- BiSbSe2Te [R-3m]: DFT (LDA) calculated smallest direct gap 0.540 eV; vs lab value: BiSbSe2Te (tetradymite solid solution, R-3m): band gap 0.3 eV (77 K, scanning tunneling spectroscopy)
- CsRbK2Pt2Te4 [C2], +1% (010) biaxial strain: DFT-HSE06 calculated band gap 1.64 eV
- CdZn7S7Se [P3m1]: PET-MAD-S 1.6 (machine-learned potential) lowest optical phonon at the zone centre (negative if imaginary) 25.75 cm⁻¹
- SrSbO3 [C2/m]: DFT-PBEsol volume 14.3 Å³ per atom
- Sn5Pb4Si3 [P3m1], +3% (11-20) biaxial strain: DFT-r2SCAN strain normal to the (11-20) plane -1.764 %
- MnFe4Pd2Ni [P4/mmm], uniaxial [100] strain of -1.2%: PBEsol+DMFT largest lasting moment of a d shell in the paramagnet 3.333 μB, largest instantaneous moment of a d shell 3.560 μB
- 2H beta-gallium monoselenide, uniaxial strain ∥ [11-20]: +2%, transverse dimensions constant: GLLB-SC calculated smallest direct gap 1.629 eV; vs lab value: unstrained GaSe (P63/mmc): smallest direct gap 1.97 eV (powder, diffuse reflectance)
- Sr2YScAg4Zn4 [C2/m]: DFT-PBEsol bulk modulus 54 GPa